[G0W0 with the Wannier-Mott model (from r2SCAN)] GaAcN2 [P3_121, trigonal] (remark: estimated for the indirect exciton, with the direct one at 3.21 eV, and with the binding by the Wannier-Mott model): computed optical energy gap from BSE on top of G0W0 = 2.98 eV
[G0W0 with the Bethe-Salpeter equation (from r2SCAN)] wolframite indium orthotantalate [P2/c, monoclinic] (remark: estimated for the indirect exciton, with the direct one at 5.30 eV): computed optical energy gap from BSE on top of G0W0 = 5.08 eV
[G0W0 with the Bethe-Salpeter equation (from r2SCAN)] SbAs9Cl26 [P1, triclinic]: computed optical energy gap from BSE on top of G0W0 = 2.27 eV, lowest direct exciton energy (G0W0+BSE) = 2.27 eV, computed exciton binding energy included in the optical gap = 1.33 eV
[G0W0 with the Bethe-Salpeter equation (from r2SCAN)] CdTiO3 [Pnma]: computed optical energy gap from BSE on top of G0W0 = 3.64 eV, lowest direct exciton energy (G0W0+BSE) = 3.64 eV, computed exciton binding energy included in the optical gap = 0.32 eV; vs measured: band gap = 2.8 eV (powder, diffuse reflectance)
[G0W0 with the Bethe-Salpeter equation (from r2SCAN)] Re2PdO8 [P-4, tetragonal]: computed optical energy gap from BSE on top of G0W0 = 1.88 eV, lowest direct exciton energy (G0W0+BSE) = 1.90 eV, S1 exciton binding energy on the G₀W₀ band structure = 1.70 eV
[G0W0 with the Wannier-Mott model (from r2SCAN)] Au7Rb4Cs4Br [P-43m, cubic] (remark: with the binding by the Wannier-Mott model): computed optical energy gap from BSE on top of G0W0 = 2.55 eV
[G0W0 with the Bethe-Salpeter equation (from r2SCAN)] AuKS [Pnma, orthorhombic] (remark: estimated for the indirect exciton, with the direct one at 3.24 eV): computed optical energy gap from BSE on top of G0W0 = 3.10 eV
[G0W0 with the Wannier-Mott model (from r2SCAN)] Al3Zn2MgSb3Te3 [P2_1, monoclinic] (remark: with the binding by the Wannier-Mott model): computed optical energy gap from BSE on top of G0W0 = 2.51 eV, lowest direct exciton energy (G0W0+BSE) = 2.51 eV
[G0W0 with the Bethe-Salpeter equation (from r2SCAN)] cubic lutetium sesquioxide: computed optical energy gap from BSE on top of G0W0 = 5.53 eV, lowest direct exciton energy (G0W0+BSE) = 5.53 eV, computed exciton binding energy included in the optical gap = 0.36 eV; vs measured: band gap = 5.5 eV (optical edge)
[G0W0 with the Bethe-Salpeter equation (from r2SCAN)] Be6SiO8 [Cmc2_1, orthorhombic]: computed optical energy gap from BSE on top of G0W0 = 9.42 eV, lowest direct exciton energy (G0W0+BSE) = 9.42 eV, computed exciton binding energy included in the optical gap = 0.91 eV
[G0W0 with the Bethe-Salpeter equation (from r2SCAN)] Si3O6Se [Cm, monoclinic]: computed optical energy gap from BSE on top of G0W0 = 1.20 eV, lowest direct exciton energy (G0W0+BSE) = 1.20 eV, S1 exciton binding energy on the G₀W₀ band structure = 2.98 eV
[G0W0 with the Bethe-Salpeter equation (from r2SCAN)] CoAl3O6 [R3]: computed optical energy gap from BSE on top of G0W0 = 1.22 eV, lowest direct exciton energy (G0W0+BSE) = 1.23 eV, S1 exciton binding energy on the G₀W₀ band structure = 2.86 eV